Calculated properties

BaMnTeO6 in P312 (at 300 K) was studied in r2SCAN+U, where its median group velocity v_g of the heat carriers in the direction of maximum thermal conductivity equals 2.0 km s⁻¹ and its median lifetime of phonons carrying heat along the best-conducting direction equals 11 ps.

Mobile electrons in titanium disulfide (TiS2) in No. 186 was studied in r2SCAN + SOC (remark: The undoped crystal's own electrons and holes change the coefficient by 10 μV/K or more up to 10¹⁹ per cm³ at 300 K, up to 10²⁰ at 600 K and up to 10²¹ at 900 K, and the second set's often at heavier doping and lower temperature too. Those values, of which some even have their sign reversed, hang on the gap, and on giving electrons and holes the same relaxation time. r2SCAN usually makes a gap too narrow. HSE06 gives these bands a gap of 0.68 eV), where its highest power factor normalised by the relaxation time at room temperature equals 45 ×10¹⁰ W/(m K² s), its highest power factor normalised by the relaxation time at 600 K equals 86 ×10¹⁰ W/(m K² s) and its highest power factor normalised by the relaxation time at 900 K equals 110 ×10¹⁰ W/(m K² s).

Within r2SCAN, gamma-tungsten trioxide is found to have an average W vibrational frequency ω_av of 204 1/cm and an average O vibrational frequency ω_av of 470 1/cm.

Hole-type charge carriers in NaSb in No. 14 was studied in HSE06 + SOC, where its highest power factor normalised by the relaxation time at room temperature equals 12 ×10¹⁰ W/(m K² s), its highest power factor normalised by the relaxation time at 600 K equals 24 ×10¹⁰ W/(m K² s) and its highest power factor normalised by the relaxation time at 900 K equals 30 ×10¹⁰ W/(m K² s).

strontium carbide-II was studied in r2SCAN (remark: without LO-TO splitting), where its maximum zone-center phonon frequency (no LO-TO splitting) equals 1916 1/cm. As measured, SrC2 (I4/mmm) has a highest zone-centre phonon of 1850 cm⁻¹ (powder).

Within r2SCAN+rVV10, Ca2BiF in No. 14 is found to have a √⟨u²⟩ per Cartesian component for Ca at 0 K of 0.056 angstrom, a √⟨u²⟩ per Cartesian component for Bi at 0 K of 0.037 angstrom and a √⟨u²⟩ per Cartesian component for F at 0 K of 0.061 angstrom.

Within r2SCAN + SOC, mobile electrons in platinum sesquisulfide (Pt2S3) in No. 166 (remark: The undoped crystal's own electrons and holes change the coefficient by 10 μV/K or more up to 10²¹ per cm³ at 300 K, up to 10²¹ at 600 K and up to 10²¹ at 900 K, and the second set's often at heavier doping and lower temperature too. Those values, of which some even have their sign reversed, hang on the overlap, and on giving electrons and holes the same relaxation time. r2SCAN can close a real gap. HSE06 gives these bands no gap) is found to have an absolute Seebeck coefficient S(T = 300 K) at doping level N = 1e+18 cm⁻³ of 9 uV/K, an absolute Seebeck coefficient S(T = 300 K) at doping level N = 1e+19 cm⁻³ of 9 uV/K, an absolute Seebeck coefficient S(T = 300 K) at doping level N = 1e+20 cm⁻³ of 9 uV/K and an absolute Seebeck coefficient S(T = 300 K) at doping level N = 1e+21 cm⁻³ of 10 uV/K.

scheelite dysprosium vanadate was studied in r2SCAN, where its √⟨u²⟩ per Cartesian component for Dy at 0 K equals 0.030 angstrom, its √⟨u²⟩ per Cartesian component for V at 0 K equals 0.036 angstrom and its √⟨u²⟩ per Cartesian component for O at 0 K equals 0.056 angstrom.

Hole-type charge carriers in TaRhGe in No. 62 was studied in HSE06 + SOC, where its absolute Seebeck coefficient S(T = 300 K) at doping level N = 1e+18 cm⁻³ equals 15 uV/K, its absolute Seebeck coefficient S(T = 300 K) at doping level N = 1e+19 cm⁻³ equals 15 uV/K, its absolute Seebeck coefficient S(T = 300 K) at doping level N = 1e+20 cm⁻³ equals 19 uV/K and its absolute Seebeck coefficient S(T = 300 K) at doping level N = 1e+21 cm⁻³ equals 21 uV/K.

Within r2SCAN, ZnO in P63mc is found to have a hull distance of 7 meV atom⁻¹, a crystal binding energy relative to isolated atoms of 3.79 eV/atom and a calculated density of 5.73 g cm⁻³. Measurements on ZnO (hexagonal (6mm), P63mc) find a density of 5.68 g/cm³ (single crystal). Measurements on ZnO (wurtzite, P63mc) find a cohesive energy of 3.76 eV per atom.

Within r2SCAN, Nb2Co2AlSb in No. 122 is found to have a largest squared electromechanical coupling factor for thickness-shear vibration of 3.5 %, a maximum effective transverse piezoelectric coefficient e_31,f of 1.17 C/m² and a largest piezoelectric energy harvesting (PEH) figure of merit of 4.4 GPa.

Within HSE06 + SOC, electrons in RhSnS in P21/c is found to have an absolute Seebeck coefficient S(T = 300 K) at doping level N = 1e+18 cm⁻³ of -651 uV/K, an absolute Seebeck coefficient S(T = 300 K) at doping level N = 1e+19 cm⁻³ of -453 uV/K, an absolute Seebeck coefficient S(T = 300 K) at doping level N = 1e+20 cm⁻³ of -258 uV/K and an absolute Seebeck coefficient S(T = 300 K) at doping level N = 1e+21 cm⁻³ of -90 uV/K.